Calculated properties

[GGA-PBEsol] V2CrAu [P4/mmm]: calculated density = 10.78 g/cm3, mean distance to the closest neighbouring atom = 2.537 Å, lattice parameter a = 2.963 Å, lattice parameter c = 6.154 Å, ⟨dNN⟩ (Cr site, 10-fold coordination) = 2.568 Å
[rev-vdW-DF2] In2AgZn [Fm-3m] (remark: without LO-TO splitting): highest phonon wavenumber at q = 0 (without LO–TO splitting) = 86 cm⁻¹
[r²SCAN] barium monoferrite (BaFe2S4), +1.6% biaxial strain in the (001) plane: volume per atom = 24 A^3/atom
[GGA-PBEsol] HfZrC2O8 [I-4m2], at 6 GPa: (V − V0)/V0 = -2.542 %
[SevenNet-0 (machine-learned potential)] W3MoS4Se4 [P-6m2] (remark: doubtful: it includes the strain energy of another functional's geometry): ΔHf = -0.7 eV atom⁻¹
[GGA-PBEsol] Hf2SC MAX phase: calculated band gap = 0.0 eV
[GGA-PBE] Sc2Y2AlN5 [R3m] (remark: doubtful: it includes the strain energy of another functional's geometry): ΔHf = -1.6 eV atom⁻¹
[GW (G0W0@PBE)] In3GaS6 [R3]: calculated band gap = 1.0 eV
[WC] MnFe2Ni9 [P-3m1], -0.75% biaxial strain in the (0001) plane: total magnetic moment per atom = 1.2 μB/atom
[PBE0@PBE] Ga2Al3BN6 [P3m1]: calculated min. direct gap = 4.806 eV
[PBE+D3(BJ)] GaAl2P2Sb [Imm2] (remark: doubtful: it includes the strain energy of another functional's geometry): ΔHf = -0.3 eV atom⁻¹
[GGA-PBE] Sr2SnRuO6 [P4/mmm] (remark: doubtful): ⟨dNN⟩ (Sn site, 6-fold coordination) = 2.034 Å
[GGA-PBEsol] stannite copper manganese tin selenide [I-42m]: total magnetic moment per atom = 0.6 μB/atom
[PET-OMat-S (machine-learned potential)] MgCdS2 [R3m], +2% biaxial strain in the (0001) plane, other dimensions held (remark: without LO-TO splitting): highest phonon wavenumber at q = 0 (without LO–TO splitting) = 306 cm⁻¹
[GGA-PBE] C15 ZrIr2 (remark: doubtful: it includes the strain energy of another functional's geometry): ΔHf = -0.7 eV atom⁻¹
[GGA-PBEsol] Mo [Fm-3m]: volume per atom = 16 A^3/atom; vs measured: Mo (Im-3m): volume 15.58 Å³/atom (diffraction)
[GGA-PBE] PtCoPd [I4mm]: DOS within ~0.2 eV of EF = 1.012 states/eV per atom, mean magnitude of the group velocity on the Fermi surface = 3.668 10⁵ m/s, spin polarization near the Fermi level = -63.72 %, maximum site-projected spin moment = 2.010 μB
[HSE06@PBE] BiSbSeTe2, sheet, +0.5% biaxial strain in its plane (remark: doubtful): ionization potential (IP) = 5.2 eV
[GGA-PBEsol] Ru2CoNi [P3m1], on the lattice of Ru2IrNi: total magnetic moment per atom = 0.5 μB/atom
[GGA-PBE] CrFeIr4Ge2 [R-3m]: total magnetic moment per atom = 0.9 μB/atom
[LDA (VWN)] LiAg3 [P63/mmc], +1% biaxial strain in the (0001) plane (remark: doubtful: it includes the strain energy of another functional's geometry): energy relative to the unstrained structure = 5.651 meV atom⁻¹
[LDA] SnS2, sheet, +3% biaxial strain in its plane: softest optical mode frequency at q = 0 (negative if unstable) = 195.7 cm⁻¹
[GGA-PBEsol] MgCdHfGeO6 [R3]: conduction-band effective mass = 0.33 m_0
[LDA] SrCaHf2O6 [Imm2]: calculated band gap = 4.1 eV
[PET-MAD-S 1.6+D3(BJ) (machine-learned potential)] zinc-blende AlP [F-43m]: volume per atom = 20 A^3/atom
[PET-OMAD-S (machine-learned potential)] TaNbTi2Si4 [Pmmm], at 2.5 GPa: volume per atom = 15 A^3/atom
[r²SCAN] BiSbI6, sheet, +1.6% biaxial strain in its plane: ionization potential (IP) = 6.6 eV
[HSE06@PBE] Cd3SeTe2 [I-4m2]: calculated band gap = 1.3 eV
[HSE06+D3(BJ)] gallium(II) selenide, two-dimensional (2D) nanosheet, on the lattice of GaTe: CBM depth below vacuum = 5.0 eV
[Stillinger-Weber (force field)] Cd3SSeTe [Imm2], +1% biaxial strain in the (001) plane: volume per atom = 29 A^3/atom
[PET-OMat-S (machine-learned potential)] CoNiSn2 [P4/mmm]: ΔHf = 0.1 eV atom⁻¹
[rev-vdW-DF2] Sc3InN4 [P-43m], -0.5% biaxial strain in the (111) plane (remark: doubtful): mh* (harmonic average over directions) = 3.551 m_0